Simulation summary

* C2O4Si in C2/c, monoclinic: rev-vdW-DF2 formation energy -1.20 eV/atom
* CdF6Hf in Fm-3m, cubic: PET-OMAD-S (machine-learned potential) volume 18.6 Å³/atom
* AgGaTe2 in I-42d, tetragonal: PET-MAD-S 1.6 (machine-learned potential) bulk modulus 45 GPa; vs experiment: bulk modulus 35.7 GPa (chalcopyrite)
* AlB3N4 in Amm2, orthorhombic: LDA calculated smallest direct gap 3.407 eV
* Pd4Ir4Si3Ge in I4mm: PET-OMat-S (machine-learned potential) volume 15.4 Å³/atom
* Ag2CaLaPb2 in P-3m1, trigonal: r2SCAN formation energy -0.53 eV/atom
* Ba3CaS4 in Pm-3m, cubic: HSE06 density 3.908 g/cm³, mean distance to the nearest neighbour 3.135 Å
* O8Pt4Sr in R-3m, rhombohedral: WC (remark: doubtful: a missing or small moment may come from starting with too little spin, or none) calculated band gap 0.00 eV
* Pt2AgNiSi4 in Pm, +3% biaxial strain in the (001) plane: LDA density of states within about 0.2 eV of the Fermi level 0.326 states/eV per atom
* trigonal Se, +1.5% [11-20] uniaxial strain: vdW-DF2 mean electron effective mass 0.20 m_e
* CoS5Ta in Cmcm, orthorhombic: PBEsol+DMFT largest lasting moment of a d shell in the paramagnet 0.293 μB, largest instantaneous moment of a d shell 1.381 μB, mass enhancement of the quasiparticles 1.213
* Cu2K2S4Th in C2/m, monoclinic: HSE06 lattice constant a 14.57 Å, lattice constant b 4.035 Å, lattice constant c 7.621 Å, density 4.460 g/cm³, mean distance to the nearest neighbour 2.611 Å, β of the conventional cell 110.0 °; vs experiment: a = 14.522, b = 4.026, c = 7.566 Å (on the paper's own axes)
* MoPdSe4 in P21/c: LAK (remark: doubtful: it includes the strain energy of another functional's geometry) formation energy -0.19 eV/atom
* Rn in P63/mmc: BEEF-vdW shear modulus (Hill average) 1.25 GPa, Young's modulus (Hill average) 3.29 GPa, energy relative to the fcc structure -0.03 meV/atom, Poisson's ratio (Hill average) 0.316
* MgPd3Y2 in P4/mmm, tetragonal: PBEsol volume 19.1 Å³/atom
* Al2O4Pb in P2_1/m, monoclinic, lattice parameters set to CaAl2O4 values: HSE06 calculated band gap 4.07 eV